Formula; Symmetry; System; Functional; Result; observed
B27 titanium monosilicide; -; -; PBEsol; "lattice constant a 6.456 Å; lattice constant b 3.620 Å; lattice constant c 4.962 Å; density 4.350 g/cm³; mean distance to the nearest neighbour 2.467 Å; shortest distance between two atoms 2.390 Å"; a = 6.55, b = 3.64, c = 4.99 Å (published cell of synthetic TiSi, on the paper's own axes), density = 4.32 g/cm³ (X-ray)
C49-titanium disilicide; -; -; PBE; "lattice constant a 3.546 Å; lattice constant b 13.56 Å; lattice constant c 3.578 Å; density 4.017 g/cm³; mean distance to the nearest neighbour 2.503 Å; shortest distance between two atoms 2.403 Å"; "density = 3.85 g/cm³ (C49, X-ray); TiSi2 (Cmcm): a = 3.55, b = 13.49, c = 3.55 Å (film, X-ray diffraction, on the paper's own axes)"
pentatantalum trisilicide (Ta5Si3); Fmmm; Si-site Ge (Ge_Si) (9-fold site), sublattice concentration 1/12; PBEsol; "lattice constant a 9.208 Å; lattice constant b 9.214 Å; lattice constant c 11.84 Å; mean distance from the doped site to its 9 nearest neighbours 2.605 Å; change in volume per atom 0.385 %"; -
PdPt3S3Te; Pm; Pt-site Fe (Fe_Pt) (next to 2 S and 2 Te), x_Fe = 8.33%; PBEsol; "lattice constant a 6.276 Å; lattice constant b 3.545 Å; lattice constant c 7.104 Å; mean distance from the doped site to its 4 nearest neighbours 2.413 Å; change in volume per atom -1.866 %"; -
Cd6SSe5; P3m1; Se-site As (As_Se) (site 3 of 5), sublattice concentration 1/15; PBEsol; "lattice constant a 4.261 Å; lattice constant c 21.07 Å; mean distance from the doped site to its 4 nearest neighbours 2.580 Å; change in volume per atom -0.160 %"; -
CdHg2Zn3Te6; P3m1; Zn-site Al (Al_Zn) (site 3 of 3), sublattice concentration 1/9; LDA; "lattice constant a 4.422 Å; lattice constant c 21.62 Å; mean distance from the doped site to its 4 nearest neighbours 2.692 Å; change in volume per atom 1.024 %"; -
NaCaBO3; C2/c; Cl substituting for O (site 2 of 2), 5.56% Cl; r2SCAN; "lattice constant a 5.341 Å; lattice constant b 9.456 Å; lattice constant c 6.486 Å; mean distance from the doped site to its nearest neighbour 1.983 Å; change in volume per atom 11.92 %"; -
4H-BaRuO3; P63/mmc; -; PBEsol; "lattice constant a 5.703 Å; lattice constant c 9.455 Å"; a = 5.73, c = 9.5 Å (4H, ceramic)
TaNbO3; Cm; -; PBEsol; "lattice constant a 11.68 Å; lattice constant b 2.819 Å; lattice constant c 7.462 Å; density 9.450 g/cm³; mean distance to the nearest neighbour 2.075 Å; β of the conventional cell 112.9 °"; -
Pt4GeSi3; Pm; -; PBE; "lattice constant a 5.712 Å; lattice constant b 3.649 Å; lattice constant c 6.048 Å; β of the conventional cell 90.20 °"; -
rock salt silver monochloride; Fm-3m; -; PBEsol; "lattice constant a 5.449 Å; density 5.885 g/cm³; mean distance to the nearest neighbour 2.724 Å; shortest distance between two atoms 2.724 Å"; a = 5.55 Å (cubic), density = 5.56 g/cm³ (face centered cubic)
calcite calcium carbonate; -; O-site N (N_O), sublattice concentration 1/24; r2SCAN; "lattice constant a 5.011 Å; lattice constant c 17.05 Å; mean distance from the doped site to its nearest neighbour 1.310 Å; change in volume per atom 0.624 %"; -
WCrS2Se2; P3m1; S-site As (As_S) (next to 3 Cr), sublattice concentration 1/8; rev-vdW-DF2; "lattice constant a 3.197 Å; lattice constant c 12.44 Å; mean distance from the doped site to its 3 nearest neighbours 2.445 Å; change in volume per atom -0.095 %"; -
TiNb3C2N2; P-6m2; -; PBE; "lattice constant a 3.039 Å; lattice constant c 10.73 Å"; -
NbVN2; P-6m2; -; r2SCAN; "lattice constant a 2.857 Å; lattice constant c 5.519 Å"; -
Pt2NiCd; C2/m; -; LDA; "lattice constant a 9.057 Å; lattice constant b 2.770 Å; lattice constant c 4.715 Å; density 16.12 g/cm³; mean distance to the nearest neighbour 2.656 Å; β of the conventional cell 102.2 °"; -
Sn2SSe3; P2/m; -; r2SCAN+D3(BJ); "lattice constant a 6.555 Å; lattice constant b 3.788 Å; lattice constant c 12.34 Å"; -
tetragonal thallium indium selenide; I4/mcm; In-site Sn (Sn_In), sublattice concentration 1/8; r2SCAN; "lattice constant a 8.172 Å; lattice constant c 6.935 Å; mean distance from the doped site to its 4 nearest neighbours 2.717 Å; change in volume per atom 0.265 %"; -
TiTaNbC3; I4mm; Ta-site Zr (Zr_Ta), sublattice concentration 1/5; LDA; "lattice constant a 3.111 Å; lattice constant c 13.16 Å; mean distance from the doped site to its 6 nearest neighbours 2.245 Å; change in volume per atom 1.018 %"; -
Cs2PtIBr3; Amm2; -; PBEsol; "lattice constant a 4.960 Å; lattice constant b 11.26 Å; lattice constant c 10.59 Å"; -
HfZrTi2N4; R-3m; -; PBE; "lattice constant a 3.134 Å; lattice constant c 30.46 Å"; -
MoSeTe; -; 2D form; r2SCAN; "lattice constant a 3.439 Å; mean distance to the nearest neighbour 2.605 Å; height between the outermost atoms 3.450 Å; mean distance from Se to its 3 nearest neighbours 2.551 Å"; -
Sn4S5TeSe2; Cm; S-site As (As_S) (site 4 of 4), sublattice concentration 1/10; r2SCAN; "lattice constant a 13.10 Å; lattice constant b 7.736 Å; lattice constant c 7.445 Å; mean distance from the doped site to its 3 nearest neighbours 2.732 Å; change in volume per atom 0.637 %"; -
Si5C2Ge3; C2; -; PBE; "lattice constant a 11.39 Å; lattice constant b 5.157 Å; lattice constant c 8.055 Å"; -
Mg3AsSb; Pmm2; -; r2SCAN; "lattice constant a 4.380 Å; lattice constant b 4.614 Å; lattice constant c 6.514 Å"; -
ZrSnS2Se2; P2/m; -; PBE+D3(BJ); "lattice constant a 5.870 Å; lattice constant b 3.707 Å; lattice constant c 6.572 Å; density 5.028 g/cm³; mean distance to the nearest neighbour 2.617 Å; β of the conventional cell 93.80 °"; -
CsFeS2; Imm2; -; r2SCAN; "lattice constant a 7.198 Å; lattice constant b 12.06 Å; lattice constant c 5.462 Å"; -
A15-type V3Ge; -; Ge-site As (As_Ge), x_As = 25%; PBEsol; "lattice constant a 4.697 Å; mean distance from the doped site to its 12 nearest neighbours 2.614 Å; change in volume per atom -0.383 %"; -
wurtzite ZnO; P63mc; N substituting for O, 1 in 18; PBE; "lattice constant a 3.274 Å; lattice constant c 5.309 Å; mean distance from the doped site to its 4 nearest neighbours 1.956 Å; change in volume per atom -0.025 %"; -
SnGeSeTe; R3m; Sb substituting for Te, 1 in 7; PBE; "lattice constant a 4.219 Å; lattice constant c 21.93 Å; mean distance from the doped site to its 3 nearest neighbours 2.801 Å; change in volume per atom -1.861 %"; -
CuZn; R-3m; -; PBEsol; "lattice constant a 2.614 Å; lattice constant c 12.47 Å"; -
In2AlAs2Sb; Imm2; -; r2SCAN; "lattice constant a 4.312 Å; lattice constant b 4.344 Å; lattice constant c 18.37 Å"; -